Simulation summary

When C16H16NOP (space group P21) is calculated with r2SCAN+rVV10 shifted to the HSE06 gap, the c-axis refractive index at 589 nm is 1.79, the refractive index along the b axis at 589 nm is 1.84 and the refractive index at 589 nm normal to the bc plane is 2.02.

Experiment gives Bi2Te3 (R-3m) a refractive index of 9.2 (single crystal, at 11000 nm, 118 K, infrared). Experiment gives Bi2Te3 (phase not stated) a refractive index of 9.2 (single crystal, in the basal plane, over 8-14 um wavelength). We ran r2SCAN+rVV10 shifted to the HSE06 gap on Bi2Te3 (space group P-3m1) and found that its n(E ⊥ c) at 589 nm is 7.12 and its c-axis refractive index at 589 nm is 7.59.

We ran r2SCAN+U+rVV10 shifted to the HSE06 gap on NaMnInCl4 (space group P21/m) and found that its refractive index along the b axis at 589 nm is 1.86, its refractive index along the a axis at 589 nm is 1.90 and its refractive index n for 589 nm light polarised normal to (001) is 1.94.

When Pb2Mn2O5 (space group Pnma) is calculated with r2SCAN+U shifted to the HSE06 gap, the refractive index along the a axis at 589 nm is 3.00, the refractive index along the b axis at 589 nm is 2.95 and the c-axis refractive index at 589 nm is 2.94.